DFT results

At the MACE-MPA-0 (machine-learned potential) level, LuZnPO (space group R3̄m) shows a second-order elastic constant C44 of 44.87 GPa, a ν_VRH of 0.291, a longitudinal sound velocity v_l (polycrystalline) of 4.931 km s⁻¹, a transverse sound velocity v_t of the polycrystalline aggregate of 2.676 km s⁻¹ and a θ_D from the mean sound velocity of 352.7 K.
At the PET-OMAD-S+D3(BJ) (machine-learned potential) level, HgCd₄SeTe₄ (space group R3m) shows a second-order elastic constant C44 of 10.20 GPa, a ν_VRH of 0.383, a longitudinal sound velocity v_l (polycrystalline) of 3.122 km s⁻¹, a transverse sound velocity v_t of the polycrystalline aggregate of 1.359 km s⁻¹ and a θ_D from the mean sound velocity of 144.1 K.
At the PET-MAD-S 1.6 (machine-learned potential) level, CaRhAl (space group P6̄2m) shows a second-order elastic constant C44 of 53.58 GPa, a ν_VRH of 0.286, a longitudinal sound velocity v_l (polycrystalline) of 5.380 km s⁻¹, a transverse sound velocity v_t of the polycrystalline aggregate of 2.945 km s⁻¹ and a θ_D from the mean sound velocity of 366.9 K.
According to PET-OMAD-S (machine-learned potential), Ti₂WAl₃ (space group P3̄m1) has a second-order elastic constant C44 of 46.52 GPa, a ν_VRH of 0.318, a longitudinal sound velocity v_l (polycrystalline) of 5.648 km s⁻¹, a transverse sound velocity v_t of the polycrystalline aggregate of 2.916 km s⁻¹ and a θ_D from the mean sound velocity of 390.4 K.
At the PET-OMat-S (machine-learned potential) level, In₂CO (space group P4̄m2) shows a second-order elastic constant C44 of 65.72 GPa, a ν_VRH of 0.286, a longitudinal sound velocity v_l (polycrystalline) of 4.999 km s⁻¹, a transverse sound velocity v_t of the polycrystalline aggregate of 2.737 km s⁻¹ and a θ_D from the mean sound velocity of 354.8 K.
At the MACE-MPA-0 (machine-learned potential) level, La₂CdSi (space group Pmmm) (remark: doubtful: it relaxed to a cell whose proportions differ from the given one's by over 8%) shows a second-order elastic constant C44 of 21.71 GPa, a ν_VRH of 0.347, a longitudinal sound velocity v_l (polycrystalline) of 3.500 km s⁻¹, a transverse sound velocity v_t of the polycrystalline aggregate of 1.693 km s⁻¹ and a θ_D from the mean sound velocity of 186.8 K.
At the GFN1-xTB (tight binding) level, In6P5As (space group P-4m2) shows a second-order elastic constant C44 of 29.16 GPa, a ν_VRH of 0.343, an estimated Vickers hardness (empirical correlation) of 3.454 GPa, a longitudinal sound velocity v_l (polycrystalline) of 4.493 km s⁻¹, a transverse sound velocity v_t of the polycrystalline aggregate of 2.197 km s⁻¹ and a θ_D from the mean sound velocity of 245.4 K.
According to PET-OMat-S (machine-learned potential), MnAlSi (space group I4mm) has a second-order elastic constant C44 of 182.7 GPa, a ν_VRH of 0.206, a longitudinal sound velocity v_l (polycrystalline) of 8.393 km s⁻¹, a transverse sound velocity v_t of the polycrystalline aggregate of 5.106 km s⁻¹ and a θ_D from the mean sound velocity of 730.1 K.
According to MACE-MPA-0 (machine-learned potential), Mg₂CdZn₂Se₅ (space group I4̄m2) has a second-order elastic constant C44 of 26.08 GPa, a ν_VRH of 0.327, a longitudinal sound velocity v_l (polycrystalline) of 4.091 km s⁻¹, a transverse sound velocity v_t of the polycrystalline aggregate of 2.075 km s⁻¹ and a θ_D from the mean sound velocity of 232.8 K.
At the r2SCAN level, w-aluminium nitride shows a second-order elastic constant C44 of 124.3 GPa, a ν_VRH of 0.239, a longitudinal sound velocity v_l (polycrystalline) of 10.92 km s⁻¹, a transverse sound velocity v_t of the polycrystalline aggregate of 6.393 km s⁻¹ and a θ_D from the mean sound velocity of 967.3 K. Measurements on AlN (P63mc) find a C44 of 118 GPa (hexagonal, single crystal, 298 K), a Poisson's ratio of 0.26, a longitudinal speed of sound of 10.4 km/s, a transverse speed of sound of 6280 m/s (ceramic) and a Debye temperature of 1150 K (wurtzite).
According to PET-OMAD-S (machine-learned potential), Ga₃Al₂P₃Sb₂ (space group R3m) has a second-order elastic constant C44 of 31.53 GPa, a ν_VRH of 0.283, an estimated Vickers hardness (empirical correlation) of 5.002 GPa, a longitudinal sound velocity v_l (polycrystalline) of 5.067 km s⁻¹, a transverse sound velocity v_t of the polycrystalline aggregate of 2.789 km s⁻¹ and a θ_D from the mean sound velocity of 323.6 K.
At the SevenNet-0 (machine-learned potential) level, CoIn₂ (space group P4/mmm) shows a second-order elastic constant C44 of 15.46 GPa, a ν_VRH of 0.387, a longitudinal sound velocity v_l (polycrystalline) of 3.942 km s⁻¹, a transverse sound velocity v_t of the polycrystalline aggregate of 1.690 km s⁻¹ and a θ_D from the mean sound velocity of 210.5 K.
At the PET-OMAD-S (machine-learned potential) level, Na₂HgGeSe₄ (space group I4̄2m) shows a second-order elastic constant C44 of 7.85 GPa, a ν_VRH of 0.329, a longitudinal sound velocity v_l (polycrystalline) of 2.781 km s⁻¹, a transverse sound velocity v_t of the polycrystalline aggregate of 1.406 km s⁻¹ and a θ_D from the mean sound velocity of 163.5 K.
According to MACE-MPA-0 (machine-learned potential), WNi₂Cu (space group P4/mmm) has a second-order elastic constant C44 of 123.2 GPa, a ν_VRH of 0.327, a longitudinal sound velocity v_l (polycrystalline) of 4.861 km s⁻¹, a transverse sound velocity v_t of the polycrystalline aggregate of 2.466 km s⁻¹ and a θ_D from the mean sound velocity of 353.9 K.
According to r2SCAN, ZrSiS (zirconium silicon sulfide) (space group P4/nmm) has a second-order elastic constant C44 of 91.47 GPa, a ν_VRH of 0.226, a longitudinal sound velocity v_l (polycrystalline) of 7.110 km s⁻¹, a transverse sound velocity v_t of the polycrystalline aggregate of 4.231 km s⁻¹ and a θ_D from the mean sound velocity of 541.3 K.
According to PET-OMAD-S+D3(BJ) (machine-learned potential), InGeTe3 (space group R-3) has a second-order elastic constant C44 of 13.86 GPa and a ν_VRH of 0.307.
At the MACE-MPA-0 (machine-learned potential) level, Pt2CdAl (space group P4/mmm) shows a second-order elastic constant C44 of 48.63 GPa, a ν_VRH of 0.355, a longitudinal sound velocity v_l (polycrystalline) of 3.844 km s⁻¹, a transverse sound velocity v_t of the polycrystalline aggregate of 1.823 km s⁻¹ and a θ_D from the mean sound velocity of 242.1 K.
At the PBEsol level, ScZrNi2 (space group Fm-3m) shows a second-order elastic constant C44 of 46.78 GPa, a direction-averaged ω_p of 5.111 eV, a direction-averaged ρλ of 8.458 10⁻¹⁶ Ω m², a ν_VRH of 0.353, a longitudinal sound velocity v_l (polycrystalline) of 5.372 km s⁻¹ and a transverse sound velocity v_t of the polycrystalline aggregate of 2.561 km s⁻¹.
At the PET-OMat-S (machine-learned potential) level, Sr4Ir4AlCdSi2 (space group I4mm) shows a second-order elastic constant C44 of 21.06 GPa, a ν_VRH of 0.198, a longitudinal sound velocity v_l (polycrystalline) of 3.369 km s⁻¹, a transverse sound velocity v_t of the polycrystalline aggregate of 2.068 km s⁻¹ and a θ_D from the mean sound velocity of 235.0 K.
According to PBEsol, chalcopyrite AgGaS2 (space group I-42d) has a second-order elastic constant C44 of 27.03 GPa, a ν_VRH of 0.362, a longitudinal sound velocity v_l (polycrystalline) of 4.607 km s⁻¹, a transverse sound velocity v_t of the polycrystalline aggregate of 2.139 km s⁻¹ and a θ_D from the mean sound velocity of 260.3 K. Experiment gives AgGaS2 (I-42d) a C44 of 24.9 GPa (average of published measurements), a Poisson's ratio of 0.37 and a Debye temperature of 255 K (T -> 0 K).
According to SevenNet-0 (machine-learned potential), BeCdZn₂Se₄ (space group R3m) has a second-order elastic constant C44 of 17.20 GPa, a ν_VRH of 0.345, a longitudinal sound velocity v_l (polycrystalline) of 4.120 km s⁻¹, a transverse sound velocity v_t of the polycrystalline aggregate of 2.002 km s⁻¹ and a θ_D from the mean sound velocity of 234.0 K.
At the PET-OMat-S (machine-learned potential) level, Ta₂W₂Al (space group I4/mmm) shows a second-order elastic constant C44 of 84.57 GPa, a ν_VRH of 0.333, a longitudinal sound velocity v_l (polycrystalline) of 4.608 km s⁻¹, a transverse sound velocity v_t of the polycrystalline aggregate of 2.305 km s⁻¹ and a θ_D from the mean sound velocity of 300.5 K.
At the GFN1-xTB (tight binding) level, Ti₃MoC₄ (space group R3̄m) shows a second-order elastic constant C44 of 127.5 GPa, a ν_VRH of 0.271, a longitudinal sound velocity v_l (polycrystalline) of 8.129 km s⁻¹, a transverse sound velocity v_t of the polycrystalline aggregate of 4.559 km s⁻¹ and a θ_D from the mean sound velocity of 701.5 K.
At the PET-OMat-S (machine-learned potential) level, ZrRh₂Ag (space group P4/mmm) shows a second-order elastic constant C44 of 96.20 GPa, a ν_VRH of 0.307, a longitudinal sound velocity v_l (polycrystalline) of 5.097 km s⁻¹, a transverse sound velocity v_t of the polycrystalline aggregate of 2.689 km s⁻¹ and a θ_D from the mean sound velocity of 353.2 K.
At the PET-OMAD-S (machine-learned potential) level, Mg₃IrAu₂ (space group P4/mmm) shows a second-order elastic constant C44 of 66.55 GPa, a ν_VRH of 0.321, a longitudinal sound velocity v_l (polycrystalline) of 3.736 km s⁻¹, a transverse sound velocity v_t of the polycrystalline aggregate of 1.919 km s⁻¹ and a θ_D from the mean sound velocity of 252.4 K.
At the SevenNet-l3i5+D3(BJ) (machine-learned potential) level, GdSeF (space group P4/nmm) shows a second-order elastic constant C44 of 44.53 GPa, a ν_VRH of 0.305, a longitudinal sound velocity v_l (polycrystalline) of 4.542 km s⁻¹, a transverse sound velocity v_t of the polycrystalline aggregate of 2.404 km s⁻¹ and a θ_D from the mean sound velocity of 304.7 K.
At the PET-OMAD-S (machine-learned potential) level, ZnAlBiS (space group R3m) shows a second-order elastic constant C44 of 21.53 GPa, a ν_VRH of 0.306, a longitudinal sound velocity v_l (polycrystalline) of 3.771 km s⁻¹, a transverse sound velocity v_t of the polycrystalline aggregate of 1.992 km s⁻¹ and a θ_D from the mean sound velocity of 225.4 K.
According to MACE-MPA-0 (machine-learned potential), Mo₇Rh (space group P4/mmm) has a second-order elastic constant C44 of 81.40 GPa, a ν_VRH of 0.369, a longitudinal sound velocity v_l (polycrystalline) of 5.965 km s⁻¹, a transverse sound velocity v_t of the polycrystalline aggregate of 2.717 km s⁻¹ and a θ_D from the mean sound velocity of 365.7 K.
At the PET-OMat-S (machine-learned potential) level, IrNi₄ (space group I4/m) shows a second-order elastic constant C44 of 136.8 GPa, a ν_VRH of 0.306, a longitudinal sound velocity v_l (polycrystalline) of 5.362 km s⁻¹, a transverse sound velocity v_t of the polycrystalline aggregate of 2.832 km s⁻¹ and a θ_D from the mean sound velocity of 416.6 K.
At the PET-OMAD-S (machine-learned potential) level, HfTaC₂ (space group P4/mmm) shows a second-order elastic constant C44 of 128.0 GPa, a ν_VRH of 0.240, a longitudinal sound velocity v_l (polycrystalline) of 5.959 km s⁻¹, a transverse sound velocity v_t of the polycrystalline aggregate of 3.484 km s⁻¹ and a θ_D from the mean sound velocity of 509.6 K.
At the PET-MAD-S 1.6 (machine-learned potential) level, MgHgSnPbP₄ (space group I4̄) shows a second-order elastic constant C44 of 33.27 GPa, a maximum phonon frequency at Γ (simulation cell) of 358.4 cm^-1, an energy relative to the composition-weighted average of MgHgSn₂P₄ and MgHgPb₂P₄ in their I4̄ forms of -0.878 meV/atom, a ν_VRH of 0.320, a longitudinal sound velocity v_l (polycrystalline) of 4.124 km s⁻¹ and a transverse sound velocity v_t of the polycrystalline aggregate of 2.122 km s⁻¹.
At the PET-OMAD-S (machine-learned potential) level, MgBi₂O₆ (space group P3̄1m) shows a second-order elastic constant C44 of 47.34 GPa, a ν_VRH of 0.315, a longitudinal sound velocity v_l (polycrystalline) of 4.297 km s⁻¹, a transverse sound velocity v_t of the polycrystalline aggregate of 2.234 km s⁻¹ and a θ_D from the mean sound velocity of 317.3 K.